Calculated properties

| crystal | symmetry | case | method | remark | result | lab value |
|---|---|---|---|---|---|---|
| trigonal TlAgGeCl$_{6}$ | P312 | - | SevenNet-l3i5 (machine-learned potential) | - | E$_{form}$ -0.80 eV per atom | - |
| trigonal Al$_{6}$P$_{3}$AsSb$_{2}$ | P3m1 | +0.5% uniaxial strain along [0001] | PBEsol | - | minimum optical phonon frequency ω$_{min}$ at the Γ point (imaginary modes negative) 36.02 cm⁻¹; Tr(κ$_{L}$)/3 at 300 K 16.16 W m⁻¹ K⁻¹; phonon thermal conductivity perpendicular to the c-axis at 300 K 21.07 W m⁻¹ K⁻¹; mean κ$_{lat}$ of the monoisotopic crystal at T = 300 K 16.23 W m⁻¹ K⁻¹ | - |
| tetragonal ordered NaIn$_{0.5}$Ga$_{0.5}$Se$_{2}$ | I$\bar{4}$ | - | HSE06 | doubtful: it includes the strain energy of another functional's geometry | NaGaSe$_{2}$–NaInSe$_{2}$ mixing energy (I$\bar{4}$2d endmembers as reference) 1.591 meV per atom | - |
| hexagonal lanthanum fluorosulfide | P$\bar{6}$m2 | - | LDA (VWN) | doubtful: it includes the strain energy of another functional's geometry | total energy with respect to the P4/nmm structure 68.32 meV per atom | - |
| tetragonal Pt$_{6}$TiAl | P4/mmm | - | r2SCAN-L | - | calculated E$_{g}$ 0.00 eV | - |
| tetragonal ordered Cd$_{2}$Se$_{0.5}$S$_{0.5}$Po | I$\bar{4}$ | - | vdW-DF2 | - | highest zone-center phonon frequency of the computed cell 214.8 cm⁻¹; Cd$_{2}$SPo–Cd$_{2}$SePo mixing energy (I$\bar{4}$2d endmembers as reference) 0.582 meV per atom | - |
| Sr2MgZn | P4mm | - | PBEsol | - | average volume per atom 32.4 Å³/atom | - |
| orthorhombic AgHS | Aem2 | -1.5% biaxial strain in the (100) plane | G0W0+BSE | - | BSE refractive index at 589 nm 2.456 | - |
| monoclinic Ga$_{2}$HgS$_{2}$Se$_{2}$ | C2 | +1.5% shear strain between [100] and [010] | ωB97X | - | calculated E$_{g}$ (direct) 6.411 eV | - |
| cubic ordered Zr$_{0.5}$Hf$_{0.5}$V$_{2}$ | F$\bar{4}$3m | - | rev-vdW-DF2 | - | calculated E$_{g}$ 0.00 eV | - |
| monoclinic CuLi$_{5}$O$_{4}$ | C2/m | -1.5% biaxial strain in the (100) plane | PBEsol | without LO-TO splitting | highest-frequency Γ mode without LO–TO splitting 650 cm⁻¹ | - |
| cubic GaAuTi | F$\bar{4}$3m | - | evGW@r2SCAN | - | calculated E$_{g}$ 0.81 eV | - |
| RbSnH | P21/m | - | HSE06 | - | mean distance d$_{avg}$ of the 3 nearest atoms from the Rb site 2.876 Å | - |
| Na3H2At | I4/mmm | - | r2SCAN | - | hole effective mass (harmonic mean over directions) 1.099 m0 | - |
| orthorhombic In$_{3}$TlBr$_{4}$ | Cmmm | - | r2SCAN | doubtful | hole effective mass (harmonic mean over directions) 0.300 m0 | - |
| hexagonal Au$_{3}$Nb | P6$_{3}$/mmc | - | HSE06 | doubtful: it includes the strain energy of another functional's geometry | E$_{form}$ 0.08 eV per atom | - |
| tetragonal NaClF | I4/mmm | - | HSE06 | doubtful: two programs disagree under PBEsol | lattice parameter c 18.80 Å | - |
| hexagonal manganese telluride | P6$_{3}$/mmc | - | PBEsol | not the ground state | average volume per atom 20.7 Å³/atom | MnTe (Fm-3m): volume = 26.73 Å³/atom (diffraction) |
| A15 IrV$_{3}$ | - | - | HSE06 | - | E$_{form}$ -0.64 eV per atom | - |
| tetragonal PtLa$_{2}$CaN | P4/mmm | - | HSE06 | - | E$_{form}$ -0.89 eV per atom | - |
| rhombohedral ZnSnS$_{2}$ | R3m | - | MGGAC | - | hole effective mass (harmonic mean over directions) 0.594 m0 | - |
| Sr2MgAu | R3m | - | PBEsol | - | E$_{form}$ -0.37 eV per atom | - |
| MgTe | Cmc21 | - | PET-MAD-S 1.6 (machine-learned potential) | - | average volume per atom 33.8 Å³/atom | MgTe (P63mc): volume = 32.42 Å³/atom (diffraction) |
| 2H-tin disulfide | - | +1.6% biaxial strain in the (10-10) plane, other dimensions held | HSE06+D3 | without LO-TO splitting | highest-frequency Γ mode without LO–TO splitting 349 cm⁻¹ | unstrained SnS2 (P-3m1): highest zone-centre phonon = 339 cm⁻¹ (single crystal, room-temperature far-infrared reflectivity) |